DFT results

trigonal ZrTa₇C₄ [#156] by r²SCAN => cell volume per atom 14.2 Å3/atom
orthorhombic MgV₅Ru₆ [#71] by GGA-PBEsol => cell volume per atom 13.2 Å3/atom
HfFe6Sn6 [P6/mmm] by MACE-MPA-0 (machine-learned potential) (remark: not the ground state) => cell volume per atom 16.9 Å3/atom
trigonal ZrW₂O₈ [#164] by PET-OMat-S+D3(BJ) (machine-learned potential) => cell volume per atom 17.2 Å3/atom [measured: ZrW2O8 (P213): volume 17.44 Å³/atom (diffraction)]
tetragonal CsNaPo [#129] by rSCAN => cell volume per atom 43.6 Å3/atom
monoclinic CsCu₂Cl₂I [#11] by HSE => cell volume per atom 30.9 Å3/atom
monoclinic Hf₃Zr₃P₂As₂ [#8] by PET-OMat-S (machine-learned potential) (remark: doubtful: it relaxed to a cell whose proportions differ from the given one's by over 8%) => cell volume per atom 20.0 Å3/atom
rhombohedral Zr₄Cu₃AuAlGa₃ [#160] by r2SCAN+SOC => cell volume per atom 18.4 Å3/atom